## ordered Mg₀.₅Zn₀.₅O [P4mm]
HSE06@PBE results
computed minimum direct band gap: 4.624 eV
lab value: Mg0.5Zn0.5O (alloy, P63mc): band gap 4.5 eV (film)

## L10 FeNi [P4/mmm]
DFT-PBEsol results
V/N: 10.7 Å^3/atom
lab value: volume 11.49 Å³/atom (diffraction)